Na4SnTe4 (P212121): calculated and measured properties

Volume. Calculations give 31.57 Å³/atom with r²SCAN+rVV10. Measurements give 32.46 Å³/atom (diffraction).

Density. Calculations give 4.21 g/cm³ with r²SCAN+rVV10. Experiment gives 4.15 g/cm³ (orthorhombic, direct density measurement) and 4.097 g/cm³ (orthorhombic, X-ray density).